DFT results

Within PBE+D3(BJ), TeCrO6 in Pm, #6 (remark: doubtful) is found to have a conduction-band effective mass of 0.95 m_e.

Within PBEsol, La2CdMoO6 in R-3, #148 (biaxially strained by -3% in the (0001) plane) is found to have a magnetic moment per atom of 0.20 Bohr magnetons per atom.

Within PBE, CoNiSi4 in R-3m is found to have a mean atomic volume of 13.0 Å3/atom.

Within PET-OMat-S (machine-learned potential), SnSi5C6 in P3m1, #156 (at 1.5 GPa) (remark: without LO-TO splitting) is found to have a highest phonon wavenumber at q = 0 (without LO–TO splitting) of 913 cm-1.

Within rigid-ion Morse (force field), Mg2Zn3O5 in Imm2, #44 (remark: without LO-TO splitting) is found to have a highest phonon wavenumber at q = 0 (without LO–TO splitting) of 660 cm-1.

Measurements on TaC (Fm-3m) find a volume of 11.04 Å³/atom (diffraction). Within optB88-vdW, TaC (tantalum monocarbide) in R3m, #160 is found to have a mean atomic volume of 13.1 Å3/atom.

CsTlBr3 in Fm-3m, #225 was studied in HSE06@PBE, where its calculated bandgap energy equals 0.86 eV.

AuO2 (gold dioxide) in I41/amd, #141 was studied in MACE-MPA-0 (machine-learned potential), where its ΔH_f equals 0.13 eV/atom.

Al2PAs in P3m1, #156 was studied in r2SCAN, where its calculated minimum direct energy gap equals 2.563 eV.

In experiments on AlN (P63mc), the volume is 10.43 Å³/atom (diffraction). Within PBEsol, AlN (aluminum nitride) in F-43m, #216 is found to have a mean atomic volume of 10.5 Å3/atom.

Experiment gives LaAlGe (I41md) a volume of 23.23 Å³/atom (diffraction). LaAlGe (lanthanum aluminum germanide) in P-6m2, #187 was studied in PBE, where its mean atomic volume equals 23.8 Å3/atom.

Within HSE06, HfSiC2 in P63mc, #186 (in the TiSiC2 lattice) is found to have a calculated minimum direct energy gap of 1.696 eV.

V3Pb in P63/mmc, #194 (biaxially strained by -1% in the (0001) plane) was studied in PET-OMat-S (machine-learned potential), where its elastic strain energy equals 1.982 meV atom⁻¹ and its direction-averaged in-plane stress σ_ip (positive for tension) equals -1.965 GPa.

AlSb in P4/mmm was studied in PBEsol (remark: doubtful), where its N(E) within ~0.2 eV of E_F equals 0.454 states/eV per atom.

PbGeSi4N8 in Pm, #6 was studied in PBEsol, where its calculated bandgap energy equals 1.41 eV.

GaAl3N4 in C2/m (-2% biaxial strain in the (001) plane) was studied in PBEsol, where its longest Ga bond length in the first coordination shell equals 1.918 angstrom and its (001) out-of-plane strain equals 1.176 %.

Within rev-vdW-DF2, CdCoCl4 in C2/m, #12 (biaxially strained by -1.2% in the (100) plane) is found to have a mean atomic volume of 22.2 Å3/atom.

Within PET-MAD-S 1.6 (machine-learned potential), CdSiAs2 in R3m is found to have a Voigt–Reuss–Hill shear modulus of 22.84 GPa, a modulus of elasticity (Hill average) of 60.58 GPa, an elastic stiffness c11 of 84.96 GPa, an elastic stiffness c12 of 46.28 GPa, an elastic stiffness c13 of 37.18 GPa and an elastic stiffness c33 of 114.7 GPa.

Within PBE, GeSi3O8 in C2/m (-1% uniaxial strain along [001]) is found to have a conduction-band effective mass of 0.43 m_e.

TiNb3Al2C2 in P-3m1, #164 was studied in PET-OMAD-S (machine-learned potential), where its mean atomic volume equals 14.1 Å3/atom.

Within PET-OMAD-S+D3(BJ) (machine-learned potential), ScGaN2 in P3m1, #156 is found to have a mean atomic volume of 12.5 Å3/atom.

PbMgSeTe in P3m1 was studied in PBEsol, where its ΔH_f equals -0.59 eV/atom.

SnGe2Si3N8 in Pm, #6 (uniaxial strain ∥ [100]: -2%) was studied in PBEsol, where its longest Sn bond length in the first coordination shell equals 2.034 angstrom and its average lateral strain equals 0.546 %.

Within LAK, InTaO2S2 in Cmmm, #65 (remark: doubtful) is found to have a N(E) within ~0.2 eV of E_F of 0.050 states/eV per atom.

Within MACE-MPA-0 (machine-learned potential), Ru2GeSi in Pmc21 is found to have a Voigt–Reuss–Hill shear modulus of 107.5 GPa, a modulus of elasticity (Hill average) of 272.4 GPa, an isotropic Poisson ratio (VRH) of 0.266, a longitudinal sound speed in the polycrystalline material of 6.224 km/s, a transverse sound velocity v_t of the polycrystalline aggregate of 3.513 km/s and a Debye temperature from elastic constants of 477.9 K.

Within PBE, beta-quartz silicon dioxide (biaxially strained by -1% in the (0001) plane) is found to have an elastic strain energy of 1.395 meV atom⁻¹ and a direction-averaged in-plane stress σ_ip (positive for tension) of -1.432 GPa.

When ZnTe (F-43m) is measured, the volume is 28.22 Å³/atom (diffraction). ZnTe (zinc telluride) in F-43m, #216 was studied in LDA, where its mean atomic volume equals 27.3 Å3/atom.

Experimentally, HgTe (zincblende, F-43m) has a band gap of 0.0 eV (298 K, zero-gap, direct). cinnabar mercuric telluride in P3121, #152 was studied in PBE, where its calculated minimum direct energy gap equals 0.710 eV.

LiBiO3 in R3c was studied in PBEsol (remark: without LO-TO splitting), where its highest phonon wavenumber at q = 0 (without LO–TO splitting) equals 613 cm-1.

In experiments on unstrained BaNCSCl (P21/m), the volume is 23.32 Å³/atom (diffraction). Within PBE, BaNCSCl in P21/m, #11 (uniaxial strain ∥ [010]: +3%) is found to have a mean atomic volume of 24.4 Å3/atom.

Mn6PbGaC2 in P4/mmm, #123 was studied in SevenNet-0 (machine-learned potential), where its mean atomic volume equals 12.0 Å3/atom.

Ga2PAs in P3m1 (on the lattice of In2PAs) was studied in GFN1-xTB (tight binding), where its Voigt–Reuss–Hill shear modulus equals 26.13 GPa, its modulus of elasticity (Hill average) equals 59.68 GPa, its elastic stiffness c11 equals 65.94 GPa, its elastic stiffness c12 equals 12.33 GPa, its elastic stiffness c13 equals 6.76 GPa and its elastic stiffness c33 equals 66.60 GPa.